First-principles data

LDA run on NaAlSi (P4/nmm) finished: volume = 19.8 Å³ per atom [measured: volume 21.03 Å³/atom (diffraction)]
r²SCAN run on rock-salt BaTe (Fm-3m), -2.4% strain applied along the [001] axis finished: energy relative to the unstrained cell = 6.336 meV/atom, uniaxial stress, positive in tension = -1.986 GPa
HSE06@PBE run on W2MoO9 (Cmmm), +2.4% biaxial strain in the (001) plane finished: theoretical band gap = 1.83 eV
PBE run on MnZnS2 (Cm), +0.5% (001) biaxial strain finished: highest zone-centre vibration of the computed cell = 312.4 cm⁻¹, largest spin moment on one atom = 3.907 μB, energy relative to the unstrained cell = 0.357 meV/atom, mean in-plane stress, positive in tension = 0.549 GPa
PBE run on ordered Ge0.5Si2.5N4 (R-3m), +2.4% (0001) biaxial strain, out-of-plane dimension fixed finished: energy relative to the unstrained cell = 21.91 meV/atom, mean in-plane stress, positive in tension = 16.14 GPa
r²SCAN run on Cs2Ba2Cl3Br3 (Pmm2), lattice parameters set to Cs2Pb2Cl3Br3 values finished: mean electron mass = 0.43 electron masses
PBE+D3(BJ) run on Ag2MnSiO4 (P-3m1), +3% (0001) biaxial strain finished: strain normal to the (0001) plane = -1.454 %
GLLB-SC run on SnPtS2Se2, sheet, +2% uniaxial strain in its plane, at right angles to a shortest lattice vector, other dimensions held finished: hole mass (harmonic mean over directions) = 0.458 m_e
HSE06@PBE run on CaPbF4 (P4/nmm) finished: theoretical band gap = 5.27 eV
r²SCAN run on Si4C3Ge (P-4m2) finished: lattice constant a = 3.225 Å, lattice constant c = 9.526 Å, density = 3.703 g/cm³, mean distance to the nearest neighbour = 1.964 Å
PBEsol run on ScVSiGe (Pmc21), -2.4% (100) biaxial strain, out-of-plane dimension fixed finished: density of states within about 0.2 eV of the Fermi level = 0.347 states/eV per atom, energy relative to the unstrained cell = 17.79 meV/atom, mean in-plane stress, positive in tension = -7.965 GPa
MACE-MPA-0 (machine-learned potential) run on HfTiSiGe (Pm) finished: volume = 16.6 Å³ per atom
r²SCAN run on Ti3VSi8 (Amm2) finished: lattice constant a = 7.112 Å, lattice constant b = 3.497 Å, lattice constant c = 13.36 Å, density = 4.191 g/cm³, mean distance to the nearest neighbour = 2.474 Å
PBE run on AuPdIn (P63/mmc), lattice parameters set to AuCuIn values finished: density of states within about 0.2 eV of the Fermi level = 0.312 states/eV per atom
PBEsol run on AuAlZr2O6 (Pmm2) finished: energy of formation = -2.47 eV per atom
PBEsol+U run on MgTiO3 (P4mm) (remark: doubtful) finished: hole mass (harmonic mean over directions) = 1.633 m_e
PBEsol run on NbMoN2 (P-3m1) (remark: without LO-TO splitting) finished: top optical phonon = 611 cm⁻¹
GW (G₀W₀@PBE) run on InF3 (R-3c) finished: theoretical band gap = 7.43 eV [measured: band gap 8.2 eV]
PBEsol run on Sn3C5Si4 (P3m1) finished: theoretical band gap = 0.00 eV
PBEsol run on wurtzite ZnS (remark: without LO-TO splitting) finished: top optical phonon = 337 cm⁻¹ [measured: ZnS (F-43m): highest zone-centre phonon 277 cm⁻¹ (Raman scattering at room temperature)]
optB88-vdW+U run on MnTe (Cmc21) finished: mean electron mass = 0.57 electron masses
PBEsol run on hcp Y (P63/mmc), at 1.5 GPa finished: lattice constant a = 3.550 Å, lattice constant c = 5.537 Å, density = 4.886 g/cm³, mean distance to the nearest neighbour = 3.445 Å, shortest distance from Y to its first shell of neighbours = 3.445 Å, longest distance from Y to its first shell of neighbours = 3.550 Å [measured: Y (P63/mmc) at ambient pressure: a = 3.65, c = 5.73 Å (293 K); Y (hcp, P63/mmc) at ambient pressure: density 4.47 g/cm³ (298 K)]
r²SCAN run on BaSrZr2O6 (Cmmm) finished: volume = 14.5 Å³ per atom
LDA run on CaZn2Sb2 (P-3m1), +1.5% (0001) biaxial strain finished: lattice constant a = 4.435 Å, lattice constant c = 7.161 Å, density = 5.641 g/cm³, mean distance to the nearest neighbour = 2.766 Å, shortest distance from Zn to its first shell of neighbours = 2.670 Å, longest distance from Zn to its first shell of neighbours = 2.736 Å [measured: unstrained CaZn2Sb2 (P-3m1): a = 4.441, c = 7.464 Å (diffraction)]